compound & symmetry & case & functional & remark & result & experiment \\
\hline
tungsten dioxide (WO2) & #160 & - & rev-vdW-DF2 & - & elastic constant C33 54.79 GPa; elastic constant C44 11.82 GPa; Poisson's ratio (Hill average) 0.260 & - \\
Ti2NbMoSe8 & #8 & ε_biax = +0.5% in the (100) plane & HSE06 & - & magnetic moment 0.09 μB/atom & - \\
wolframite-type magnesium tungstate & - & +0.75% uniaxial deformation along [100] & PBEsol & - & lattice constant a 4.724 Å; lattice constant b 5.667 Å; lattice constant c 4.924 Å; density 6.857 g/cm³; mean distance to the nearest neighbour 1.883 Å; shortest distance from W to its first shell of neighbours 1.805 Å & MgWO4 (P2/c): a = 4.686, b = 5.674, c = 4.927 Å (powder XRD, on the paper's own axes); unstrained MgWO4 (P2/c): density 6.89 g/cm³ \\
Rb2VSeCl5 & I4mm & - & PBEsol & - & formation energy -1.41 eV/atom & - \\
In4PBi2Sb & #82 & - & r2SCAN & - & calculated band gap 0.00 eV & - \\
La4Zn2Mg & #166 & lattice parameters set to La4Zn2Al values & r²SCAN+SOC & - & density of states within about 0.2 eV of the Fermi level 1.060 states/eV per atom & - \\
VSe & P63/mmc & - & LDA+SOC & not the ground state & magnetic moment 1.16 μB/atom & - \\
SnGe11 & C222 & - & GFN1-xTB (tight binding) & - & volume 24.9 Å³/atom & - \\